When LaRuN2 (#152) (in the LaFeN2 lattice) is calculated with DFT-PBEsol, the N(E) within ~0.4 eV of EF is 0.625 states/eV per atom.
As measured, LaSb (Fm-3m) has a volume of 34.35 Å³/atom (diffraction). We ran DFT-r2SCAN on LaSb (lanthanum monoantimonide) (#123) and found that its cell volume per atom is 30.5 Å³/atom.
When NiTlSe (C2/m) is calculated with DFT-PBEsol, the cell volume per atom is 21.1 Å³/atom.
We ran DFT-r2SCAN on Cm3CdO4 (#166) and found that its bulk modulus is 130 GPa.
We ran DFT-r2SCAN on SrCo3V4O12 (#204) (in the CaCo3V4O12 lattice) (remark: doubtful) and found that its N(E) within ~0.4 eV of EF is 0.484 states/eV per atom and its spin polarization around the Fermi energy is 76.50 %.
When BaPtSi3 (I4mm) (-4.5% biaxial strain in the (001) plane) is calculated with AM05, the N(E) within ~0.2 eV of EF is 0.283 states/eV per atom.
We ran r²SCAN0 on stannite Cu2HgSiTe4 (#121) and found that its theoretical minimum vertical band gap is 1.623 eV.
When URh2Si2 (#139) is calculated with AM05 (remark: doubtful: it includes the strain energy of another functional's geometry), the formation energy is -0.82 eV/atom.